Computed values

## monoclinic AgBrCl in C2/m
HSEsol results
cell volume per atom: 24.6 Å³/atom

## LiYS2 in I41/amd
r²SCANh results
cell volume per atom: 20.6 Å³/atom

## ZnNi3GaRuO8 in R3m
r²SCAN+U results
cell volume per atom: 10.4 Å³/atom

## tetragonal Pd4Sn in I4/m
DFT (PBE) results
cell volume per atom: 16.2 Å³/atom

## hexagonal MgAuCd in P-62m
DFT (r2SCAN) results
cell volume per atom: 19.5 Å³/atom

## Ruddlesden-Popper Sr3Mo2O7 in I4/mmm
DFT (PBE) results
cell volume per atom: 13.7 Å³/atom

## cation-ordered wurtzite Zn3WN4
DFT (r2SCAN) results
cell volume per atom: 12.2 Å³/atom

## tetragonal Cs2CuAlCl6 in I-42m
DFT (PBE) results
cell volume per atom: 38.9 Å³/atom

## rhombohedral AgScSe2 in R-3m
DFT (r2SCAN) results
cell volume per atom: 26.4 Å³/atom

## rhombohedral thallium monobromide in R-3
r²SCAN+rVV10 results
cell volume per atom: 34.9 Å³/atom
experiment: TlBr (Pm-3m): volume = 31.52 Å³/atom (diffraction)

## orthorhombic Ba2TcO4 in Pbam
hybrid DFT (HSE06) results
cell volume per atom: 16.0 Å³/atom

## Ba2CrNpO6 in Fm-3m
DFT (PBEsol) results
cell volume per atom: 13.8 Å³/atom

## cubic HfOsSi in F-43m
DFT (LDA) results
cell volume per atom: 17.8 Å³/atom

## rhombohedral Sc2PdHgSn2 in R3m
hybrid DFT (HSE06) results
cell volume per atom: 22.8 Å³/atom

## Mn2Ni3RuGa2 in R3m
DFT (r2SCAN) results
cell volume per atom: 12.5 Å³/atom

## tetragonal CeRhAl4Si2 in P4/mmm
DFT (r2SCAN) results
cell volume per atom: 17.8 Å³/atom